ZrGeO4 [I41/a, No. 88] (+2.25% strain along [001], no Poisson relaxation) was studied in GLLB-SC (remark: doubtful), where its hole mass (harmonic mean over directions) equals 1.602 m_e.

ZnSiO3 [Cm, No. 8] (+2% (001) biaxial strain, out-of-plane dimension fixed) was studied in PBE+D4 (remark: doubtful), where its hole mass (harmonic mean over directions) equals 1.450 m_e.

Within DFT (r2SCAN), Y2TaNO8 [Cm] (remark: doubtful) is found to have a hole mass (harmonic mean over directions) of 3.414 m_e.

InPNi2O6 [R3, No. 146] was studied in DFT (PBE), where its hole mass (harmonic mean over directions) equals 2.900 m_e and its largest spin moment on one atom equals 1.441 μB.

cubic BaCl2 [Fm-3m, No. 225] was studied in DFT (LDA), where its hole mass (harmonic mean over directions) equals 1.052 m_e.

Within DFT (PBEsol), LaLuAl2O6 [I-42m, No. 121] (uniaxial strain ∥ [001]: +1.2%) is found to have a hole mass (harmonic mean over directions) of 0.992 m_e.

Within DFT (PBEsol), MgZnSe2 [P3m1] is found to have a hole mass (harmonic mean over directions) of 0.338 m_e, a shear modulus (Hill average) of 19.23 GPa, a Young's modulus (Hill average) of 51.69 GPa, an elastic constant C11 of 82.38 GPa and an elastic constant C12 of 43.38 GPa.

CdZn5S3Se3 [Cm, No. 8] ((100) in-plane biaxial strain of -1.5%) was studied in DFT (LDA), where its hole mass (harmonic mean over directions) equals 0.322 m_e, its energy relative to the unstrained cell equals 4.477 meV/atom and its mean in-plane stress, positive in tension equals -2.154 GPa.

As measured, CsPbBr3 (Pnma) has a hole mass of 0.26 m_e (angle-resolved photoelectron spectroscopy). Within GLLB-SC, cubic CsPbBr3 is found to have a hole mass (harmonic mean over directions) of 0.201 m_e.

Li2Be2GeS [P4mm, No. 99] was studied in DFT (PBE), where its hole mass (harmonic mean over directions) equals 0.481 m_e.

Within PW91+U, Li4ZrTiSi2O10 [P4mm] (+2.4% biaxial strain in the (001) plane, other dimensions held) is found to have a hole mass (harmonic mean over directions) of 1.578 m_e.

Within RPBE, BaCaTi2O6 [P4/mmm, No. 123] (under +5.4% shear between [110] and [001]) (remark: doubtful) is found to have a hole mass (harmonic mean over directions) of 1.201 m_e.

Within LAK, KBiSn2O6 [Fm-3m, No. 225] (remark: doubtful) is found to have a hole mass (harmonic mean over directions) of 1.321 m_e.

Within WC, Ca2PbSnO6 [Pmm2, No. 25] (lattice fixed to that of Ca2TiSnO6) (remark: doubtful) is found to have a hole mass (harmonic mean over directions) of 1.978 m_e.

Within DFT (PBEsol), BaPbTi2O6 [Pm] (-0.5% biaxial strain in the (001) plane) is found to have a hole mass (harmonic mean over directions) of 0.605 m_e, an energy relative to the unstrained cell of 0.673 meV/atom and a mean in-plane stress, positive in tension of -1.458 GPa.

BeZn3S4 [P3m1, No. 156] was studied in DFT (PBEsol), where its hole mass (harmonic mean over directions) equals 0.475 m_e, its shear modulus (Hill average) equals 37.59 GPa, its Young's modulus (Hill average) equals 97.79 GPa, its elastic constant C11 equals 130.9 GPa and its elastic constant C12 equals 58.79 GPa.

WMoS4 [P-6m2, No. 187] was studied in DFT (LDA), where its hole mass (harmonic mean over directions) equals 0.685 m_e.

Ni2Cl3Br [C2/m] (+3% biaxial strain in the (001) plane) was studied in rev-vdW-DF2, where its hole mass (harmonic mean over directions) equals 1.158 m_e, its largest spin moment on one atom equals 1.435 μB, its energy relative to the unstrained cell equals 11.43 meV/atom and its mean in-plane stress, positive in tension equals 3.089 GPa.

ZrHfO4 [P2/c, No. 13] (lattice fixed to that of ZrTiO4) was studied in DFT (PBE) (remark: doubtful), where its hole mass (harmonic mean over directions) equals 1.255 m_e.

Within r2SCAN+rVV10, YScInN3 [Imm2, No. 44] (under +3.6% shear between [001] and [100]) (remark: doubtful) is found to have a hole mass (harmonic mean over directions) of 0.622 m_e.

Within DFT (LDA), Ga6Al2TeSe7 [P3m1, No. 156] is found to have a hole mass (harmonic mean over directions) of 0.265 m_e.

SnSiO4 [P-6m2] (on the lattice of GeSiO4) was studied in DFT (PBE) (remark: doubtful), where its hole mass (harmonic mean over directions) equals 6.492 m_e.

Within DFT (r2SCAN), ScPO4 [I-4, No. 82] (remark: doubtful) is found to have a hole mass (harmonic mean over directions) of 2.075 m_e.

Within BLYP, MgZn5S6 [R3, No. 146] is found to have a hole mass (harmonic mean over directions) of 0.437 m_e.

Within DFT (r2SCAN), In3AlN4 [Pm] (-3% biaxial strain in the (001) plane) is found to have a hole mass (harmonic mean over directions) of 0.299 m_e, an energy relative to the unstrained cell of 22.27 meV/atom and a mean in-plane stress, positive in tension of -8.277 GPa.

Within DFT (PBE), a sheet of SnBiSbTe4 is found to have a hole mass (harmonic mean over directions) of 0.205 m_e.

Within DFT (r2SCAN), a sheet of GeBi2Te4 (+1% uniaxial strain along a shortest lattice vector) is found to have a hole mass (harmonic mean over directions) of 0.506 m_e, an energy relative to the unstrained cell of 0.500 meV/atom and a uniaxial stress, positive in tension of 0.774 N/m.

AgAuF4 [I4/mcm] (on the lattice of NaAuF4) was studied in PBE+D3(BJ), where its hole mass (harmonic mean over directions) equals 3.032 m_e.

HfSn3O8 [P-42m, No. 111] was studied in optB88-vdW (remark: doubtful), where its hole mass (harmonic mean over directions) equals 1.369 m_e.

Ti3SiO8 [P2/m, No. 10] ((001) in-plane biaxial strain of -3.6%) was studied in LAK, where its hole mass (harmonic mean over directions) equals 5.545 m_e.

Within DFT (PBEsol), SiO2 [P6422, No. 181] ((0001) in-plane biaxial strain of -1.6%) (remark: doubtful) is found to have a hole mass (harmonic mean over directions) of 2.217 m_e.

GaAl5PSb4As [Pm] (+0.75% biaxial strain in the (100) plane) was studied in DFT (PBE), where its hole mass (harmonic mean over directions) equals 0.154 m_e, its energy relative to the unstrained cell equals 1.049 meV/atom and its mean in-plane stress, positive in tension equals 0.838 GPa.